DFT results

We ran PET-OMat-S (machine-learned potential) on intermetallic Ti₃WIr₂ (No. 123) and found that its lowest zone-center optical phonon frequency (negative if imaginary) is 88.16 cm^-1. We ran mBEEF on Ca2CoC2N2 (Ibam) and found that its near-Fermi-level density of states (DOS, window half-width ≈ 0.4 eV) is 0.265 states/eV per atom. We ran r²SCAN on the neutral Ba vacancy (V_Ba) (site 2 of 2) in barium nickel phosphide (Ba₂NiP) (No. 160) (supercell size: 28 atoms) and found that its average outward displacement of the defect's nearest neighbors is 0.011 angstrom and its maximum change in position of a host atom is 0.133 angstrom. When a neutral O interstitial (Oᵢ) in intermetallic Ca₂Pt₃Zn (No. 166) (supercell size: 24 atoms) is calculated with PBEsol, the near-Fermi-level density of states (DOS, window half-width ≈ 0.4 eV) is 0.365 states/eV per atom. When a Cl dopant on a F site (Cl_F) in lithium strontium copper fluoride (LiSrCuF₆) (No. 149) (1 of 18 replaced) is calculated with r2SCAN+rVV10, the net magnetic moment of the simulation cell (spin only) is 6 μ_B and the largest single-site spin moment (m_max) is 1.240 μ_B. When Al₇As₆Sb (No. 8) is calculated with HSE06, the calculated widest gap in the density of states around E_F is 1.688 eV and the calculated HOMO-LUMO gap is 1.688 eV. Experiment gives ZnAl2Se4 (I-4) a band gap of 3.52 eV (at 13 K, by optical spectroscopy, on a single crystal). When a Ga dopant on an Al site (Ga_Al) in zinc aluminum selenide (ZnAl₂Se₄) (No. 141) (1 of 8 replaced) is calculated with HSE06, the calculated widest gap in the density of states around E_F is 1.910 eV and the calculated HOMO-LUMO gap is 1.910 eV. Measurements on NbO2 (I41/a) find a volume of 11.68 Å³/atom (diffraction). When niobium oxide (NbO₂) (No. 62) is calculated with SevenNet-l3i5 (machine-learned potential), the mean atomic volume is 13.2 Å³ per atom. We ran HSE06 on intermetallic ZrTiZn₄Al₁₀ (No. 2) and found that its mean atomic volume is 16.6 Å³ per atom. We ran r²SCAN on the intermetallic CePdAl₃(100) surface (No. 107) (slab thickness = 10.6 Å) and found that its near-Fermi-level density of states (DOS, window half-width ≈ 0.2 eV) is 1.568 states/eV per atom. We ran HSE06 on the (10-10) surface of Ag5Se (P-62m) (8.7 Å film) and found that its calculated energy gap is 0.00 eV. When a Si dopant on an Al site (Si_Al) in intermetallic Zr₅Cu₂Al (No. 12) (1 of 4 replaced) is calculated with r²SCAN, the a-axis length is 6.104 angstrom, the b is 6.104 angstrom, the c-axis lattice parameter is 8.669 angstrom, the average distance from the impurity site to the 12 nearest atoms is 3.044 angstrom and the relative change in volume per atom is -0.815 %. When a neutral Ta antisite on the Si site (Ta_Si) (next to 1 Nb, 5 Si, 1 Ta and 3 W) in tantalum niobium tungsten silicide (TaNbWSi₆) (No. 42) (supercell size: 27 atoms) is calculated with PBEsol, the near-Fermi-level density of states (DOS, window half-width ≈ 0.4 eV) is 0.313 states/eV per atom. When the intermetallic La₂Rh(112̄0) surface (No. 166) (slab thickness = 8.5 Å) is calculated with r2SCAN+SOC, the near-Fermi-level density of states (DOS, window half-width ≈ 0.2 eV) is 1.069 states/eV per atom. We ran PBEsol on the intermetallic MgSc₂Zn(110) surface (No. 123) (slab thickness = 7.0 Å) and found that its calculated energy gap is 0.00 eV. We ran HSE06 on magnesium aluminum gallium oxide (Mg₂Al₃GaO₈) (No. 8) and found that its calculated widest gap in the density of states around E_F is 5.916 eV and its calculated HOMO-LUMO gap is 5.916 eV. When intermetallic HfPdCuIn (No. 216) is calculated with PBEsol, the mean atomic volume is 16.5 Å³ per atom. When the (10-10) surface of MgCdZnS3 (P63mc) (3.4 Å film) is calculated with LDA, the EA is 3.47 eV. We ran PET-MAD-S 1.6 (machine-learned potential) on Be₂HgZnSeTe₃ (No. 25) and found that its mean atomic volume is 25.6 Å³ per atom. We ran PBEsol on a neutral Sn antisite on the Se site (Sn_Se) (next to 3 Ca, 1 Mn and 2 Sn) in calcium manganese tin selenide (Ca₂MnSnSe₄) (No. 10) (supercell size: 32 atoms) and found that its net magnetic moment of the simulation cell (spin only) is 18 μ_B and its largest single-site spin moment (m_max) is 4.428 μ_B. Experiment gives undoped RbAuI4O12 (C2) a band gap of 2.5 eV. When the neutral O vacancy (V_O) (site 6 of 6) in RbAuI₄O₁₂ (No. 1) (supercell size: 36 atoms) is calculated with HISS, the calculated widest gap in the density of states around E_F is 2.949 eV and the calculated HOMO-LUMO gap is 2.949 eV. We ran r²SCAN on a neutral Al vacancy (8-fold site) in Ru3Ir2Cu2Al3 (P-1) (30-atom cell) and found that its near-Fermi-level density of states (DOS, window half-width ≈ 0.4 eV) is 0.945 states/eV per atom. When the intermetallic Sr₂Pt₂Sn(100) surface (No. 15) (slab thickness = 9.8 Å) is calculated with HISS (remark: doubtful), the near-Fermi-level density of states (DOS, window half-width ≈ 0.2 eV) is 0.279 states/eV per atom. When the intermetallic LaScAgGa(110) surface (No. 216) (slab thickness = 10.1 Å) is calculated with r²SCAN, the surface energy γ is 0.97 J m-2.